Simulation summary

Ag2V2O7 (Fdd2) by HSE06 hybrid DFT => largest absolute integrated magnetization in any Ag atomic sphere 0.51 Bohr magnetons
Pb2VO(PO4)2 (P21/c) by HSE06 hybrid DFT => largest absolute integrated magnetization in any V atomic sphere 0.72 Bohr magnetons, largest absolute integrated magnetization in any O atomic sphere 0.11 Bohr magnetons [measured: ordered moment 0.68 μB (monoclinic layered vanadophosphate, for V, 1.5 K, single crystal neutron diffraction)]
CaMo(PO4)2 (C2/m) by HSE06 hybrid DFT => largest absolute integrated magnetization in any Mo atomic sphere 1.08 Bohr magnetons
Sr2Mn2O5 (Pbam) by HSE06 hybrid DFT => largest absolute integrated magnetization in any Mn atomic sphere 3.19 Bohr magnetons [measured: ordered moment 3.44 μB (for Mn, 20 K, neutron powder diffraction)]